Simulation summary

Calculations on tetragonal InAlI₄ (I4₁/a, #88) with hybrid DFT (HSE06) yield a calculated energy band gap of 3.04 eV.

Calculations on monoclinic CsNbO₃ (C2/m, #12) with DFT (r2SCAN) yield a calculated energy band gap of 3.32 eV.

Measurements on BaSbO3 (breathing-distorted cubic perovskite, Fm-3m) find a smallest direct gap of 2.54 eV (powder, 300 K, diffuse reflectance spectroscopy). With hybrid DFT (HSE06), we obtain for rhombohedral BaSbO₃ (R3̄, #148) a calculated energy band gap of 1.54 eV.

With DD-r2SCANH, we obtain for monoclinic K₃BP₂ (C2/c, #15) a calculated energy band gap of 3.22 eV.

With hybrid DFT (HSE06), we obtain for hexagonal Rb₆CdO₄ (P6₃mc, #186) a calculated energy band gap of 2.69 eV.

Calculations on Tl2MgSiSe4 (I-42m) with r2SCAN+rVV10 yield a calculated energy band gap of 0.92 eV.

With hybrid DFT (HSE06), we obtain for monoclinic CaMgBr₄ (P2/m, #10) a calculated energy band gap of 5.23 eV.

Calculations on orthorhombic CsNaPdP₂ (Cmcm, #63) with HSE06 with spin-orbit coupling yield a calculated energy band gap of 1.39 eV.

Calculations on AuSiAs (Pca21) with hybrid DFT (HSE06) yield a calculated energy band gap of 0.00 eV.

With r2SCAN+rVV10, we obtain for trigonal KNaSO₄ (P3m1, #156) a calculated energy band gap of 6.05 eV.

With DFT-PBEsol, we obtain for tetragonal LiSc₂Tc (P4/mmm, #123) a calculated energy band gap of 0.00 eV.

With r2SCAN+D4, we obtain for monoclinic IClO₄ (C2/c, #15) a calculated energy band gap of 2.76 eV.

Calculations on tetragonal K₂NbSbO₆ (I4/mmm, #139) with hybrid DFT (HSE06) yield a calculated energy band gap of 3.77 eV.

Calculations on GeSiO4 (I-4) with hybrid DFT (HSE06) yield a calculated energy band gap of 6.78 eV.

With hybrid DFT (HSE06), we obtain for monoclinic TlSbF₄ (P2₁/m, #11) a calculated energy band gap of 5.27 eV.

Calculations on rhombohedral Mg₂BiI (R3̄m, #166) with hybrid DFT (HSE06) yield a calculated energy band gap of 1.24 eV.

In the lab, BaCeO3 (perovskite, Pnma) shows a band gap of 3.2 eV. Calculations on rhombohedral perovskite BaCeO₃ with DD-r2SCANH with spin-orbit coupling yield a calculated energy band gap of 4.41 eV.

Calculations on LiLa4CuO8 (Cmmm) with hybrid DFT (HSE06) yield a calculated energy band gap of 2.68 eV.

In the lab, Sb2Se3 (orthorhombic, Pnma) shows a band gap of 1.2 eV. Calculations on rhombohedral Sb₂Se₃ with hybrid DFT (HSE06) yield a calculated energy band gap of 0.38 eV.

As measured, CuGe2P3 (phase not stated) has a band gap of 0.9 eV (298 K). With hybrid DFT (HSE06), we obtain for monoclinic CuGe₂P₃ (Cc, #9) a calculated energy band gap of 0.65 eV.

With GW (G₀W₀@r2SCAN), we obtain for orthorhombic CaLa₃ON₃ (Pmm2, #25) a calculated energy band gap of 1.35 eV.

Calculations on KAgTe (P4/nmm) with an optimally tuned hybrid with spin-orbit coupling yield a calculated energy band gap of 1.96 eV.

Calculations on orthorhombic AlOI (Pca2₁, #29) with hybrid DFT (HSE06) yield a calculated energy band gap of 2.80 eV.

In experiments on CuI (F-43m), the band gap is 2.95 eV (298 K). Calculations on γ-CuI (F4̄3m, #216) with hybrid DFT (HSE06) yield a calculated energy band gap of 2.67 eV.